compound  symmetry  system  expt.  functional  remark  result
IrRh3Cu  Cm  -  -  r2SCAN+D3(BJ)  -  calculated band gap 0.00 eV
rhombohedral CuGaW₂O₆  R3  (0001) in-plane biaxial strain of -0.8%  -  rev-vdW-DF2  -  density of states within about 0.2 eV of the Fermi level 0.509 states/eV per atom
Ca3Ag2Ga  Cmmm  -  -  BEEF-vdW  -  formation energy -0.38 eV/atom
tetragonal V₄NbGe₄  I4/m  -  -  WC  doubtful: it includes the strain energy of another functional's geometry  formation energy 0.04 eV/atom
Cd2SeS  P3m1  1 + 1 superlattice  -  r²SCAN  -  volume 27.1 Å³/atom
trigonal ordered Zn₀.₅Hg₀.₅Se₀.₇₅Te₀.₂₅  P3m1  -  -  TASK  -  electron effective mass 0.08 m_e
tetragonal Ge₂Si  I4₁/amd  (110) in-plane biaxial strain of +2%  -  r²SCAN  -  lattice constant a 3.966 Å; lattice constant c 17.05 Å; density 4.296 g/cm³; mean distance to the nearest neighbour 2.425 Å; shortest distance from Si to its first shell of neighbours 2.425 Å; longest distance from Si to its first shell of neighbours 2.425 Å
orthorhombic ordered Zn₀.₇₅Cd₀.₂₅Se  Amm2  -  Zn0.75Cd0.25Se (alloy, F-43m): band gap = 2.46 eV (film, 15 K, photoluminescence)  HSE06  -  calculated band gap 2.07 eV
orthorhombic FrNiH  Cmcm  -  -  HSE06  doubtful  calculated smallest direct gap 0.442 eV
SnPtS2Se2  P-3m1  +1% biaxial strain in the (0001) plane  -  HSE06+D3(BJ)  -  volume 21.0 Å³/atom
InAlB2P4  Pmm2  at 5 GPa  -  PBEsol  without LO-TO splitting  highest zone-center phonon 678 cm-1
orthorhombic CsRbAuAs  Ama2  -  -  PET-MAD-S 1.6 (machine-learned potential)  -  elastic Debye temperature 107.1 K